1. anatase HfO2 (I41/amd): PBE bulk modulus 185 GPa [experimental value: HfO2 (PbCl2 type, Pnma): bulk modulus = 340 GPa]
2. Lu₂YLaO₆ (Pm): r2SCAN directional harmonic mean hole mass ⟨1/mh*⟩⁻¹ 1.189 m_e
3. In₂B₂SbAs₂P (Pmm2): PBE formation energy per atom 0.25 eV/atom
4. 2H-silicon carbide (P6₃mc): GFN1-xTB (tight binding) total energy with respect to the R3m structure 23.86 meV per atom
5. Nb₄SeTe₇ (Pm): rVV10 (remark: doubtful) density of states N(E) averaged over approximately EF ± 0.4 eV 0.759 states/eV per atom
6. Sc₂YLaO₆ (Cm), +2.25% axial strain in the [100] direction: LDA directional harmonic mean hole mass ⟨1/mh*⟩⁻¹ 1.647 m_e, total energy per atom referenced to zero strain 2.876 meV per atom, uniaxial stress σ (positive in tension) 3.131 GPa
7. Bi₈Se₃S (P3m1), uniaxial ε_[0001] = +2.4%, ε⊥ = 0: PW91 density of states N(E) averaged over approximately EF ± 0.4 eV 0.442 states/eV per atom
8. Al₈In₂P₅Sb₅ (Cm): HSE06@PBE theoretical min. direct gap 1.105 eV
9. Co2P (Pnma), +2.4% biaxial strain in the (100) plane: PBEsol cell volume per atom 10.3 A^3/atom [experimental value: unstrained Co2P (Pnma): volume = 10.92 Å³/atom (diffraction)]
10. Al₂LuLaO₆ (R32), +2% (0001) biaxial strain: PET-OMAD-S (machine-learned potential) total energy per atom referenced to zero strain 11.80 meV per atom, average in-plane normal stress (+ tensile, − compressive) 8.604 GPa
11. TiSnO4 (Cmmm): GW (G0W0@LDA) theoretical min. direct gap 3.401 eV
12. Co2NiAg (R3m): r2SCAN net spin moment 1.06 μ_B/atom
13. Gd₃B₂O₆F₃ (C2/c): PBE+U formation energy per atom -3.73 eV/atom
14. Ti₃WO₈ (C222), +1.5% (010) biaxial strain: PBEsol maximum atom-resolved spin moment 0.259 μ_B, total energy per atom referenced to zero strain 4.260 meV per atom, average in-plane normal stress (+ tensile, − compressive) 4.136 GPa
15. rhombohedral antimony triselenide: PBE+D3 Hill shear modulus 22.42 GPa, VRH-averaged elastic modulus E 54.71 GPa, C11 90.17 GPa, C12 22.89 GPa, C13 18.27 GPa, C33 31.95 GPa
16. bismuth telluride iodide, isolated sheet, -1% equibiaxial in-plane strain: r2SCAN lowest zone-center optical phonon frequency (negative if imaginary) 61.21 cm-1
17. NbNi₂Li₃O₆ (C2/m): r2SCAN net spin moment 0.00 μ_B/atom
18. Nb₃Al₃N₈ (Pm): PBEsol directional harmonic mean hole mass ⟨1/mh*⟩⁻¹ 1.262 m_e
19. alpha-Sn (Fd-3m): GFN1-xTB (tight binding) cell volume per atom 34.4 A^3/atom [experimental value: volume = 34.19 Å³/atom (diffraction)]
20. CuBSi (P6₃/mmc): PBEsol density of states N(E) averaged over approximately EF ± 0.2 eV 0.163 states/eV per atom
21. Bi2AlGaO6 (R3): r²SCAN+rVV10 directional harmonic mean hole mass ⟨1/mh*⟩⁻¹ 1.628 m_e
22. CoNi5O6 (P-3m1), +2.4% biaxial strain in the (0001) plane: PET-OMat-S (machine-learned potential) cell volume per atom 9.8 A^3/atom
23. MnSe₂O₆ (P2₁/c), +3% axial strain in the [001] direction: PBEsol cell volume per atom 13.7 A^3/atom
24. 2H-WSe2 (P63/mmc), -3% biaxial strain in the (0001) plane: r²SCAN+rVV10 theoretical min. direct gap 1.982 eV [experimental value: unstrained WSe2 (2H, P63/mmc): smallest direct gap = 1.71 eV (77 K, A exciton transition energy, exciton binding not added)]